DFT results

DFT-r2SCAN run on YNiSb [F-43m], temperature: 300 finished: r2SCAN BTE lattice thermal conductivity along c at 300 K = 9.09 W m-1 K-1 [experiment: thermal conductivity = 2.3 W/(m K) (300 K, lattice part)]
DFT-r2SCAN run on zinc germanium nitride [#115], temperature: 300, grain: 20 finished: r2SCAN BTE lattice thermal conductivity along c at 300 K = 63.48 W m-1 K-1
DFT-r2SCAN run on PtSe [#84], temperature: 300 finished: r2SCAN BTE lattice thermal conductivity along c at 300 K = 14.56 W m-1 K-1
DFT-r2SCAN run on Al4Si4C7 [#166], temperature: 300 finished: r2SCAN BTE lattice thermal conductivity along c at 300 K = 45.03 W m-1 K-1
DFT-r2SCAN run on Zn2PdO3 [#115], temperature: 300 finished: r2SCAN BTE lattice thermal conductivity along c at 300 K = 14.33 W m-1 K-1, r2SCAN isotope effect P = (κ_pure − κ_nat)/κ_nat on the lattice thermal conductivity at 300 K = 9.6 %
DFT-r2SCAN run on Be6SiO8 [#111], temperature: 300 finished: r2SCAN BTE lattice thermal conductivity along c at 300 K = 107.70 W m-1 K-1
r2SCAN+rVV10 run on InGaTe2 [R3m], temperature: 300 finished: r2SCAN BTE lattice thermal conductivity along c at 300 K = 1.25 W m-1 K-1
DFT-r2SCAN run on LiGaGe2N4 [Pmn21], temperature: 300 finished: r2SCAN BTE lattice thermal conductivity along c at 300 K = 75.29 W m-1 K-1
DFT-r2SCAN run on La2Zr2O5S2 [#139], temperature: 300 finished: r2SCAN BTE lattice thermal conductivity along c at 300 K = 4.10 W m-1 K-1
DFT-r2SCAN run on CsHg2AlSe4 [#152], temperature: 300 finished: r2SCAN BTE lattice thermal conductivity along c at 300 K = 0.23 W m-1 K-1
DFT-r2SCAN run on CdIn2GeN4 [#31], temperature: 300 finished: r2SCAN BTE lattice thermal conductivity along c at 300 K = 30.53 W m-1 K-1
DFT-r2SCAN run on LaGeSbO6 [#149], temperature: 300, grain: 20 finished: r2SCAN BTE lattice thermal conductivity along c at 300 K = 7.52 W m-1 K-1
r2SCAN+D4 run on tungsten sulfoselenide [#164], temperature: 300 finished: r2SCAN BTE lattice thermal conductivity along c at 300 K = 0.58 W m-1 K-1
DFT-r2SCAN run on wurtzite silicon carbide, temperature: 300, grain: 20 finished: r2SCAN BTE lattice thermal conductivity along c at 300 K = 428.88 W m-1 K-1 [experiment: SiC (6H, P63mc): thermal conductivity = 273 W/(m K) (single crystal, along c, 300 K, semi-insulating)]
r2SCAN+rVV10 run on Tm2TeS2 [Immm], temperature: 300 finished: r2SCAN BTE lattice thermal conductivity along c at 300 K = 2.59 W m-1 K-1
DFT-r2SCAN run on MgCdZn2Sb4 [#4], temperature: 300 finished: r2SCAN BTE lattice thermal conductivity along c at 300 K = 1.58 W m-1 K-1
r2SCAN+rVV10 run on CsRbInSb2 [#62], temperature: 300 finished: r2SCAN BTE lattice thermal conductivity along c at 300 K = 0.19 W m-1 K-1
DFT-r2SCAN run on PbRh2O4 [#11], temperature: 300 finished: r2SCAN BTE lattice thermal conductivity along c at 300 K = 3.88 W m-1 K-1
DFT-r2SCAN run on Li2BeSiO4 [Pc], temperature: 300 finished: r2SCAN BTE lattice thermal conductivity along c at 300 K = 28.59 W m-1 K-1
DFT-r2SCAN run on Tl2Sr2Pb2Mg3Ge4S16 [#122], temperature: 300 finished: r2SCAN BTE lattice thermal conductivity along c at 300 K = 0.36 W m-1 K-1
DFT-r2SCAN run on zinc titanium nitride [#122], temperature: 300 finished: r2SCAN BTE lattice thermal conductivity along c at 300 K = 30.10 W m-1 K-1
DFT-r2SCAN run on magnesium antimonate [#136], temperature: 300 finished: r2SCAN BTE lattice thermal conductivity along c at 300 K = 32.92 W m-1 K-1
DFT-r2SCAN run on Co4Ge3Sb6Te3 [#148], temperature: 300 finished: r2SCAN BTE lattice thermal conductivity along c at 300 K = 5.15 W m-1 K-1 [experiment: CoSb1.5Ge0.75Te0.75 (alloy, skutterudite, Im-3): thermal conductivity = 3.82 W/(m K) (polycrystal, 298 K, lattice part)]
r2SCAN+rVV10 run on Mg3CdS4 [#166], temperature: 300 finished: r2SCAN BTE lattice thermal conductivity along c at 300 K = 2.93 W m-1 K-1
r2SCAN+rVV10 run on KAl2GeAs [#186], temperature: 300 finished: r2SCAN BTE lattice thermal conductivity along c at 300 K = 1.90 W m-1 K-1
DFT-r2SCAN run on CsKPdC2 [#92], temperature: 300 finished: r2SCAN BTE lattice thermal conductivity along c at 300 K = 0.41 W m-1 K-1
DFT-r2SCAN run on rutile zinc difluoride, temperature: 300 finished: r2SCAN BTE lattice thermal conductivity along c at 300 K = 9.28 W m-1 K-1
DFT-r2SCAN run on CsSnBi [#44], temperature: 300 finished: r2SCAN BTE lattice thermal conductivity along c at 300 K = 0.25 W m-1 K-1
DFT-r2SCAN run on cesium hexafluorostannate [#164], temperature: 300 finished: r2SCAN BTE lattice thermal conductivity along c at 300 K = 0.68 W m-1 K-1
r2SCAN+rVV10 run on lutetium oxyselenide [#164], temperature: 300 finished: r2SCAN BTE lattice thermal conductivity along c at 300 K = 11.38 W m-1 K-1
DFT-r2SCAN run on Sr2HgGe [Fm-3m], temperature: 300 finished: r2SCAN BTE lattice thermal conductivity along c at 300 K = 0.94 W m-1 K-1
DFT-r2SCAN run on HfAl4C4 [#186], temperature: 300 finished: r2SCAN BTE lattice thermal conductivity along c at 300 K = 7.71 W m-1 K-1